According to DFT (PBEsol), Si(111) terminated with 2/3 ML CH3 and 1/3 ML SiH3 under +0.5% strain has a grafting energy of 0.256 eV per site.
According to VASP (PBEsol with hybrid band edges), Ga2O3 grown in a hydrogen ambient (10^−2 bar, 800 °C, anion share 0.9) with Mg at a doping level of 10^18 cm⁻³ and given a post-growth anneal at 700 °C (remark: hydrogen from H2 or its compound with the anion, whichever gives it the lower chemical potential) has an acceptor level of 1.14 eV.
At the r2SCAN meta-GGA level, KBa4B3N6 (space group #229) shows a formation energy of -1.2 eV/atom.
According to r2SCAN meta-GGA, caesium tetrafluoroaluminate (CsAlF4) (space group #189) has a volume of 16 Å³/atom. In experiments on it, the volume is 16.12 Å³/atom (diffraction).
According to DFT (PBE), L10 CuAu (space group #123) has a net magnetic moment of 0.0 μB/atom.
At the G0W0 from r2SCAN level, NaInGeO4 (space group Pnma) shows a theoretical band gap by G0W0 of 4.94 eV.
At the DFT code (PBEsol) level, Si: the Si(001) surface with 1 Al and 2 O added, structure 619b35 shows an energy from the start of 0.62 eV.
At the r2SCAN+rVV10 level, Ag2Hg2Cd (space group #164) shows a density of 12.30 g/cm³, an energy above competing phases of 46 meV/atom, a cohesive energy of 1.82 eV/atom and a states at Fermi level of 0.25 per eV per atom.
According to r2SCAN meta-GGA, VCrB4 (space group #71) has a density of 5.14 g/cm³, an energy above competing phases of 18 meV/atom, a cohesive energy of 6.03 eV/atom and a states at Fermi level of 0.40 per eV per atom.
At the r2SCAN+rVV10 level, Ce2N2Po (space group C2/m) shows a volume of 21 Å³/atom.
According to r2SCAN meta-GGA, AlWReO8 (space group #10) has a net magnetic moment of 0.0 μB/atom.
According to r2SCAN meta-GGA, NiGa2 (space group P4/mmm) has a density of 7.36 g/cm³, a cohesive energy of 3.72 eV/atom and a states at Fermi level of 0.462 per eV per atom.